First-principles data

When RbCoO2 (I-42d) is calculated with r²SCAN, the calculated bandgap energy is 0.26 eV. When the HfV2Ru5Ge2 (0001) surface (R-3m) is calculated with RPBE (remark: on the Hf side of (0001), nearest to Hf), the dissociative chemisorption energy of N2 with fragments on neighbouring sites at the RPBE level is -2.01 eV. We ran r²SCAN on the KCu4Ge2 (0001) surface (R-3m) (alternative termination) (remark: perhaps lowered by a distortion) and found that its γ_surf is 0.55 J m-2. When NV⁻ in diamond (ε = (−0.5, −0.5, +0.25)%) is calculated with our DFT code (PBE), the ZPL position is 1.942 eV, the Huang–Rhys parameter S is 2.15 and the excited-state radiative lifetime is 26.2 ns. When SbB3O6 (C2) is calculated with r²SCAN, the D_calc is 3.76 g/cm3, the E_hull (compound itself excluded from the hull) is -26 meV per atom and the E_coh is 6.10 eV/atom. We ran HSE on LiOH (P4/nmm) and found that its calculated bandgap energy is 6.13 eV. When substitutional thallium on the lead site in Pb3Ta2Nb2O13 (Cm) is calculated with the study of a defect (r2SCAN, against HSE06's band edges, with one trapped carrier's self-interaction removed), the energy of formation of the defect with the Fermi energy at the gap centre, in the growth limit that favours it is 0.18 eV, the peak position of the acceptor luminescence band is 2.14 eV and the classical capture barrier is 1.58 eV. When GaSb grown at 400 °C (anion share 0.6) with Zn at a doping level of 10^18.8 cm⁻³ is calculated with HSE (33% exact exchange) defect energies in mass action, the log10 of the p-type carrier density in 1/cm³ is 18.80, the decimal logarithm of the solubility in atoms per cubic centimetre is 20.28 and the supersaturation (μ − μ_sat) is -0.531 eV. When the (112) surface of AcAgSi (I41md) is calculated with r²SCAN, the γ_surf is 0.90 J m-2. When SrNbO2N (Ima2) is calculated with r2SCAN+rVV10, the D_calc is 5.65 g/cm3, the E_hull (compound itself excluded from the hull) is -38 meV per atom and the E_coh is 6.46 eV/atom. When Ir3Ge5Si2 (I4/mmm) is calculated with r²SCAN, the volume is 16.0 Å^3/atom. We ran PBEsol Born-Oppenheimer dynamics on Cd displaced from its lattice site in GaSb at −2.5% strain and found that its TDE is 5.83 eV. When vaterite-type YBO3 (C2/c) is calculated with r²SCAN, the E_ST (hole) is 0.71 eV and the depth of the in-gap state of the self-trapped hole is 2.12 eV. We ran GGA-PBE on ThIrSi (P4/nmm) and found that its max. atomic moment is 0.18 Bohr magnetons, its net magnetization is 0.00 T, its Fermi-level spin polarization magnitude is 0.0 % and its energy gain of the FM state over the most stable alternative spin configuration is -0.8 meV per magnetic atom. When L21 CuAuZn2 is calculated with GGA-PBE, the formation enthalpy is -0.15 eV/atom. When SnS grown at 300 °C (anion share 1) with Na at a doping level of 10^18.6 cm⁻³ is calculated with VASP (PBEsol with hybrid band edges) (remark: an upper limit), the base-10 logarithm of the compensating charge per cubic centimeter is 12. When HfPd2Au (I4/mmm) is calculated with GGA-PBE, the volume is 16.9 Å^3/atom. When orthorhombic NaTaO3 (Pnma) is calculated with r²SCAN, the formation enthalpy is -2.90 eV/atom. Experiment gives it a formation enthalpy of -1378 kJ/mol, or -2.856 eV/atom (orthorhombic perovskite, powder, 298 K, oxide melt solution calorimetry with thermochemical cycle). When δ-WC is calculated with r2SCAN+rVV10, the D_calc is 15.69 g/cm3, the E_hull (compound itself excluded from the hull) is -190 meV per atom, the E_coh is 8.26 eV/atom and the electronic DOS g(E_F) is 0.14 per eV per atom. As measured, it has a density of 15.7 g/cm³ (simple hexagonal) and a cohesive energy of 376 kcal/mol. We ran GGA-PBE on AcThN2 (R-3m) and found that its D_calc is 10.63 g/cm3, its E_hull (compound itself excluded from the hull) is -42 meV per atom, its E_coh is 6.48 eV/atom and its electronic DOS g(E_F) is 0.34 per eV per atom. When the Hf2S (0001) surface (P63/mmc) (alternative termination) is calculated with r²SCAN, the γ_surf is 2.04 J m-2. We ran r2SCAN+D4 on alpha-PtO2 (P63mc) and found that its layer exfoliation energy is 23.8 meV Å⁻². When the (0001) surface of Sr7Cu4S4 (P-3m1) is calculated with GGA-PBE, the WF is 2.46 eV. When (Ca8Lu4)(Hf8)(Al12)O48:Ce garnet is calculated with GGA-PBEsol, the lattice parameter a of the host crystal is 12.351 Å. We ran r²SCAN on NdPdSb (P63/mmc) and found that its formation enthalpy is -1.19 eV/atom. When Si: silicon with 3 O added, structure beed22 is calculated with r²SCAN, the E − E_start is -0.59 eV. We ran r2SCAN+rVV10 on rock-salt SnSe (Fm-3m) and found that its formation enthalpy is -0.44 eV/atom. Measurements on SnSe (Pnma) find a formation enthalpy of -94.1 kJ/mol (298 K). When Cu–0.072% Ta with a grain size of 120 nm and Σ5(100) twist grain boundaries is calculated with PBE segregation energy in McLean's isotherm, the solute concentration within the grains is 0.017 at%. When HoPtAs (P63/mmc) is calculated with r²SCAN (remark: 4f moments left out), the net magnetization is 0.00 μ_B/atom. We ran r²SCAN on InSn2TaO8 (C2/c) and found that its volume is 12.0 Å^3/atom. We ran VASP (r2SCAN) on GaP:Mg ([Mg] = 4×10¹⁶ cm⁻³, ε = −0.4%) and found that its impurity binding energy is 47.6 meV, its ⟨r²⟩^(1/2) is 2.42 nm and its T_freeze-out is 140 K. When HfGeS (P4/nmm) is calculated with r2SCAN+rVV10, the net magnetization is 0.00 μ_B/atom.